Simulation summary

HfSnO4 (Cmmm), -1.2% uniaxial strain along [100]
functional: PET-OMAD-S (machine-learned potential)
lowest zone-centre optic mode frequency (negative when imaginary): 58.27 cm-1

LiTiV2O6 (Cm), -2.4% biaxial strain in the (100) plane, other dimensions held
functional: PBE+U
largest local spin magnetic moment μ_spin: 1.485 μ_B

orthorhombic HfVO4 (Cmmm), +1.5% (001) biaxial strain
functional: GGA-PBEsol
remark: doubtful
ΔE vs. the undeformed cell: 5.004 meV atom⁻¹

rhombohedral Ti8C5 (R-3m), +0.5% (0001) biaxial strain
functional: r2SCAN meta-GGA
cell volume per atom: 12.4 Å³/atom

orthorhombic HfPd (Cmcm)
functional: r2SCAN meta-GGA
D(E) averaged from about 0.2 eV below to about 0.2 eV above E_F: 0.552 states/eV per atom
⟨v_F⟩: 3.483 10⁵ m/s
melting temperature T_m: 1519 K

tetragonal Sr3Ti2SnO9 (P4/mmm)
functional: GGA-PBEsol
ΔE_f: -2.93 eV/atom

trigonal Pb3Ge2Si (P3m1), with the lattice vectors of Sn3Ge2Si
functional: GGA-PBE
avg. NN distance r_NN: 2.660 Å
mean bond length between the Pb site and its 4 nearest neighbours: 2.671 Å

YScInN3 (C2/m), at 12 GPa
functional: r2SCAN meta-GGA
distance from Sc to its farthest first-shell neighbor: 2.324 Å
ΔV/V_0: -5.627 %

trigonal Na6S5O (P31m), +3.6% (0001) biaxial strain
functional: mBJ
effective mass of electrons: 0.43 m_0

GeO, sheet, on the lattice of NiO
functional: DFT-LDA
calculated electronic band gap: 1.55 eV

monoclinic ordered NbAs0.5P0.5 (Pc), under uniaxial strain of +1.5% in the [010] direction
functional: GGA-PBE
distance from P to its farthest first-shell neighbor: 2.640 Å
strain averaged over the two transverse directions: -0.343 %

Sc2Zn3Sb4 (P-43m), at 1 GPa
functional: PET-MAD-S 1.6 (machine-learned potential)
cell volume per atom: 28.8 Å³/atom

cubic PrN (Fm-3m), +1% biaxial strain in (001), no Poisson relaxation
functional: SevenNet-0 (machine-learned potential)
lowest zone-centre optic mode frequency (negative when imaginary): 151.9 cm-1

cubic Ba2ZrSnO6 (Fm-3m)
functional: r2SCAN+SOC
calculated minimum direct energy gap: 4.842 eV
measured: BaZr0.5Sn0.5O3 (alloy, Pm-3m): band gap 4.2 eV (UV-vis diffuse reflectance at room temperature)

Zn6GaBi (R-3m), on the lattice of Cd6GaBi
functional: GGA-PBE
D(E) averaged from about 0.2 eV below to about 0.2 eV above E_F: 0.449 states/eV per atom

hexagonal InP (P63mc), with the lattice vectors of InAs
functional: PET-MAD-S 1.6 (machine-learned potential)
remark: without LO-TO splitting
highest Γ-point phonon frequency: 287 cm-1
measured: unstrained InP (zinc blende (B3), F-43m): highest zone-centre phonon 306.9 cm⁻¹ (confocal micro-Raman)